First-principles data

Calculations on Al4BN4As [R3m] with MACE-MPA-0 (machine-learned potential) yield a cell volume per atom of 12 A^3/atom.

With PBEsol, we obtain for BaSi2 [P4332] (-0.75% biaxial strain in the (001) plane) a cell volume per atom of 25 A^3/atom. In experiments on unstrained BaSi2 (P-3m1), the volume is 25.20 Å³/atom (diffraction).